{"compound": "rhombohedral MgSi2As2Br2", "space_group": "No. 166", "method": "r²SCAN+rVV10", "energy of formation [eV per atom]": -0.78}
{"compound": "HoIr3O6", "space_group": "C2/m", "method": "r²SCAN", "energy of formation [eV per atom]": -1.38}
{"compound": "orthorhombic PbSn5O12 (lead tin oxide)", "space_group": "No. 65", "method": "r²SCAN+rVV10", "energy of formation [eV per atom]": -1.79}
{"compound": "V2FeNiGe2", "space_group": "P-4m2", "method": "r²SCAN", "energy of formation [eV per atom]": -0.29}
{"compound": "ilmenite-type ZnGeO3", "space_group": "R-3", "method": "r²SCAN", "energy of formation [eV per atom]": -1.76}
{"compound": "tetragonal Tl2Ca2Pb2Mg3Ge4S16", "space_group": "No. 122", "method": "HSE06", "energy of formation [eV per atom]": -0.95}
{"compound": "monoclinic Lu2O3 (lutetium oxide)", "space_group": "No. 12", "measured": "Lu2O3 (cubic, Ia-3): formation enthalpy -1878.2 kJ/mol (298 K)", "method": "r²SCAN0", "energy of formation [eV per atom]": -3.83}
{"compound": "Li2Ag4Te3", "space_group": "P-3m1", "method": "r²SCAN+rVV10", "energy of formation [eV per atom]": -0.41}
{"compound": "monoclinic Cs2WO2F4", "space_group": "No. 8", "method": "r²SCAN", "energy of formation [eV per atom]": -2.91}
{"compound": "triclinic Rh3Ir5Sb8Se6S2", "space_group": "No. 1", "method": "r²SCAN", "energy of formation [eV per atom]": -0.58}
{"compound": "tetragonal Pd2B (palladium boride)", "space_group": "No. 136", "method": "r²SCAN", "energy of formation [eV per atom]": -0.25}
{"compound": "cubic Ca2Pd6Al intermetallic", "space_group": "No. 225", "method": "r²SCAN", "energy of formation [eV per atom]": -0.71}
{"compound": "monoclinic NaHoF4 (sodium holmium fluoride)", "space_group": "No. 5", "measured": "NaHoF4 (alloy, P-6): formation enthalpy -2308 kJ/mol (298 K, oxide melt solution calorimetry)", "method": "r²SCAN", "energy of formation [eV per atom]": -4.01}
{"compound": "trigonal MgZnO2 (magnesium zinc oxide)", "space_group": "No. 156", "method": "r²SCANh", "energy of formation [eV per atom]": -2.27}
{"compound": "hexagonal Sc3Si5 (scandium silicide)", "space_group": "No. 189", "measured": "Sc3Si5 (AlB2 type, P6/mmm): formation enthalpy -569 kJ/mol (298 K)", "method": "r²SCAN", "energy of formation [eV per atom]": -0.63}
{"compound": "hexagonal BaMgMo3O8 (barium magnesium molybdenum oxide)", "space_group": "No. 186", "method": "r²SCAN", "energy of formation [eV per atom]": -2.38}